α-SnO (P4/nmm, tetragonal) by r2SCANh => volume 18 Å3/atom; vs lab value: volume = 18.13 Å³/atom (296 K, diffraction)
ScAsSe$_2$S (P2$_1$/m, monoclinic) by r2SCAN+rVV10 => volume 24 Å3/atom
ordered Hf$_{0.5}$Ti$_{0.5}$C (R$\bar{3}$m, rhombohedral) by r2SCAN => current spin polarization (I$_{maj}$ − I$_{min}$)/(I$_{maj}$ + I$_{min}$) 0.00 %, minimum plasma frequency over all directions 3.74 eV, largest principal plasma frequency 3.89 eV, resistivity–mean free path product 25.1 10⁻¹⁶ Ω m², best-axis resistivity scaling figure of merit ρ$_0$ × λ 23.4 10⁻¹⁶ Ω m², ρλ along the worst axis 26.0 10⁻¹⁶ Ω m²
V$_5$Mn$_7$Fe$_4$(211) surface (P$\bar{4}$3m, cubic) by r2SCAN => surface energy per unit area 2.2 J/m2
NiPdO$_3$ (R3c, rhombohedral) by r2SCAN+U => decomposition energy (negative if stable) 26 meV atom⁻¹
RbH (P6$_3$/mmc, hexagonal) by r2SCAN => shear elastic modulus 8 GPa, elastic modulus 20 GPa
ordered Mg$_{0.8}$Cd$_{0.2}$S (R$\bar{3}$m, rhombohedral) by r2SCAN => volume 18 Å3/atom
GaSe (C2/m) by r2SCAN+rVV10 => volume 25 Å3/atom; vs lab value: GaSe (P63/mmc): volume = 24.13 Å³/atom (diffraction)